DFT results

beta-CsCl by GW (G0W0 from PBE) -> computed band gap 7.5 eV; vs lab value: CsCl (Pm-3m): band gap 8.4 eV (approximate, exciton absorption not clearly separated, optical absorption)
ScSbSe$_{2}$Te, two-dimensional crystal, two layers, parallel, Te over Se by DFT (LDA) (remark: doubtful) -> electron affinity 4.2 eV
WSSe, sheet, two layers, parallel, S over W by PBE+D3(BJ) (remark: doubtful) -> ionization energy 4.3 eV
InGaPAs (P-4m2), 2 + 2 superlattice by r2SCAN+rVV10 -> volume 24 Å³ per atom
L10 NiPd, 1 + 1 superlattice by DFT-r2SCAN -> magnetic moment 0.6 μB per atom
Ge$_{4}$S$_{2}$TeSe (Pm, no. 6), 3 + 3 superlattice by rVV10 -> formation energy -0.3 eV per atom
BiSbSeTe$_{2}$, two-dimensional crystal, two layers, parallel, Te over Sb by PBE+D3(BJ) -> computed band gap 0.5 eV
AgTaO$_{3}$ (R$\bar{3}$c, no. 167) by DFT-PBE (remark: doubtful: it includes the strain energy of another functional's geometry) -> formation energy -2.0 eV per atom
In$_{3}$GaAl$_{2}$Sb$_{3}$As$_{3}$ (Pm, no. 6), 2 + 2 superlattice by MACE-MPA-0 (machine-learned potential) -> elastic Debye temperature 227.9 K
InGaS$_{2}$, two-dimensional crystal, two layers, turned 180°, S over a hollow by BLYP+D3 (remark: doubtful) -> ionization energy 5.9 eV
alpha-Zr (P6$_{3}$/mmc, no. 194) by DFT-r2SCAN -> volume 23 Å³ per atom; vs lab value: volume 23.28 Å³/atom (diffraction)
TaMo2 (Fmmm) by LAK -> density of states within about 0.4 eV of the Fermi level 0.523 states/eV per atom
Nb2TiMoN4 (P-3m1), 2 + 2 superlattice by DFT-PBEsol -> density of states within about 0.4 eV of the Fermi level 0.480 states/eV per atom
Hf$_{2}$N$_{2}$IBr, two-dimensional crystal, two layers, parallel, I over Hf by r2SCAN+rVV10 (remark: doubtful) -> electron affinity 4.8 eV
ZrNbCN (P4/mmm, no. 123), 1 + 1 superlattice by DFT-PBE -> volume 12 Å³ per atom
TiMoSe$_{4}$ (P$\bar{6}$m2, no. 187) by rev-vdW-DF2 -> density of states within about 0.4 eV of the Fermi level 0.327 states/eV per atom
BiRuO3 (R3c) by DFT-PBE -> volume 12 Å³ per atom
Cs$_{2}$CdPbBr$_{6}$ (P4/mmm, no. 123), 2 + 2 superlattice by PET-OMAD-S (machine-learned potential) -> formation energy -1.4 eV per atom
K$_{2}$SnGeSb$_{2}$ (P3m1, no. 156), 2 + 2 superlattice by DFT-PBEsol -> bulk modulus 25 GPa
Ga3SbAs2 (P3m1) by WC -> computed band gap 0.0 eV
DyPtBi (F$\bar{4}$3m, no. 216) by DFT (LDA) -> largest spin moment on one atom 4.739 μB
GeBi$_{2}$Te$_{4}$, two-dimensional crystal, two layers, parallel, Te over Bi by HSE06@PBE -> computed band gap 1.1 eV
Bi$_{2}$Te$_{2}$S, two-dimensional crystal by DFT (LDA) -> computed smallest direct gap 1.133 eV
SnGeSeTe (Pm, no. 6) by r2SCAN+rVV10 -> volume 28 Å³ per atom
Pd (Fm-3m) by DFT-PBE -> Drude plasma energy (mean over directions) 7.031 eV, resistivity times mean free path, ρλ (mean over directions) 4.332 10⁻¹⁶ Ω m²; vs lab value: plasma energy 5.67 eV (from infrared Drude fit, optical)
CoNiGeSi (Pm, no. 6), 1 + 1 superlattice by DFT-PBEsol (remark: doubtful: it includes the strain energy of another functional's geometry) -> formation energy -0.5 eV per atom
4H hexagonal Ag by MS2 -> density of states within about 0.4 eV of the Fermi level 0.275 states/eV per atom
TiCrCo$_{2}$Sb$_{2}$ (R3m, no. 160) by DFT-PBEsol -> magnetic moment 0.3 μB per atom
La$_{2}$AlGaO$_{6}$ (P4/mmm, no. 123), 1 + 1 superlattice by DFT-PBEsol -> bulk modulus 202 GPa
GeSb$_{2}$Se$_{4}$, two-dimensional crystal by rev-vdW-DF2 -> formation energy -0.2 eV per atom
MnPtTeSe (Pmma, no. 51), 1 + 1 superlattice by DFT-PBE (remark: not the ground state) -> density of states within about 0.4 eV of the Fermi level 0.611 states/eV per atom, spin polarisation near the Fermi level -7.27 %, largest spin moment on one atom 3.241 μB
BiSbSTe$_{2}$, two-dimensional crystal by DFT-HSE06 -> computed band gap 1.5 eV